Simulation summary

Compound & Space group & System & Method & Remark & Theoretical smallest direct gap [eV] & observed \\
\hline
CdPb$_3$Te$_4$ & Pmm2 & - & LDA & doubtful: the gap is so narrow that the bands may be crossed or inverted & 0.620 & - \\
BaAl$_2$Se$_2$Te$_2$ & Cccm & - & HSE06 & - & 3.383 & - \\
NiAs-type magnesium telluride & P6$_3$/mmc & biaxially strained by +3% in the (11$\bar{2}$0) plane, cell otherwise fixed & HISS+SOC & - & 2.608 & unstrained MgTe (zincblende, F-43m): band gap = 3.4 eV (direct, low temperature) \\
BaMgSi & Pnma & - & PBEsol & doubtful: the gap is so narrow that the bands may be crossed or inverted & 0.061 & - \\
LiC$_2$HO$_2$ & P$\bar{1}$ & uniaxial ε_[100] = +3%, ε$_⊥$ = 0 & HSE06 & doubtful: the step to a band edge, which was taken from another method's bands, may not hold here & 4.744 & - \\
C$_6$N$_6$O$_3$ & P6$_3$/m & at 4 gigapascals & LDA & - & 1.865 & - \\
RbLi2CuS2 & I4/mmm & - & PBEsol & - & 2.864 & - \\
B$_2$PSb & P$\bar{4}$m2 & +3.38% [110]/[001] shear strain & LDA & - & 0.735 & - \\
TiSiO4 & I41/a & - & HISS & - & 5.015 & - \\
K$_3$Ta$_2$BiO$_9$ & P$\bar{3}$m1 & - & evGW0@PBEsol & - & 3.677 & - \\
Sr$_2$SnS$_3$Se & Ama2 & - & N12 & - & 2.467 & - \\
elpasolite cesium sodium yttrium fluoride & - & - & HSE12 & - & 9.732 & - \\
Sc$_3$GaN$_4$ & Pmmm & +0.8% biaxial strain parallel to (010) & r2SCAN & - & 0.920 & - \\
CsSbO$_2$ & C2/c & - & revPBE0 & - & 4.213 & - \\
B7NP6 & I-4m2 & -3.6% uniaxial strain along [001], other dimensions held & r2SCAN & - & 0.616 & - \\
LaTi$_2$TaO$_8$ & I$\bar{4}$m2 & - & LDA & - & 2.562 & - \\
ZrAs$_2$O$_6$F$_2$ & P$\bar{3}$m1 & at 6 gigapascals & LDA & - & 3.647 & - \\
Mg$_4$GeSe$_5$ & I4/m & biaxially strained by +1.5% in the (001) plane, cell otherwise fixed & LDA & - & 1.326 & - \\
sodium phosphide (Na$_3$P) & P6/mmm & - & r2SCAN+D3(BJ) & - & 0.607 & - \\
R-niobium(V) oxide & - & uniaxial strain ε = -1% along [010] & DD-r2SCANH & - & 5.121 & unstrained Nb2O5 (orthorhombic T-phase, Pbam): band gap = 3.42 eV (powder, UV-vis spectroscopy) \\
h-boron nitride & P6$_3$/mmc & - & rVV10 & - & 4.603 & BN (hexagonal (layered), P63/mmc): smallest direct gap = 6.42 eV (film, 300 K, photocurrent excitation spectroscopy) \\
K$_2$HfCl$_2$I$_4$ & C2/m & uniaxial strain ε = -2.4% along [001] & GW (G₀W₀@r2SCAN) & - & 4.276 & - \\
CsRb$_2$Br$_3$ & P$\bar{3}$m1 & - & TPSS & - & 4.723 & - \\
Al$_5$BN$_6$ & P31m & uniaxial strain ε = +3% along [0001] & HSE06 & - & 5.865 & - \\